First-principles data

| formula | symmetry | case | method | result | lab value |
|---|---|---|---|---|---|
| Sn2Ge5C | Cmm2, no. 35 | (100) in-plane biaxial strain of -0.8% | r2SCAN | frequency of the lowest Γ-point optical mode (negative values denote imaginary frequencies) 68.43 1/cm | - |
| spinel zinc gallate | Fd-3m, no. 227 | under uniaxial strain of -1% in the [111] direction | r2SCAN | frequency of the lowest Γ-point optical mode (negative values denote imaginary frequencies) 132.3 1/cm; direction-averaged optical dielectric constant 3.837; long-wavelength index of refraction (isotropic average) 1.959; n_e − n_o -0.009 | unstrained ZnGa2O4 (Fd-3m): electronic permittivity = 3.78 (single crystal, infrared ellipsometry); unstrained ZnGa2O4 (spinel, Fd-3m): refractive index = 1.948 (single crystal, at 600 nm, ellipsometry) |
| magnesium orthogermanate (Mg2GeO4) | Imma, no. 74 | - | r2SCAN | frequency of the lowest Γ-point optical mode (negative values denote imaginary frequencies) 151.8 1/cm; average lattice thermal conductivity at 300 K 21.71 W m⁻¹ K⁻¹; average κ_L at 300 K (isotopically pure) 22.25 W m⁻¹ K⁻¹ | - |
| Cd4Hg2STe5 | P3m1 | -2% biaxial strain in the (0001) plane | PBEsol | frequency of the lowest Γ-point optical mode (negative values denote imaginary frequencies) 15.23 1/cm | - |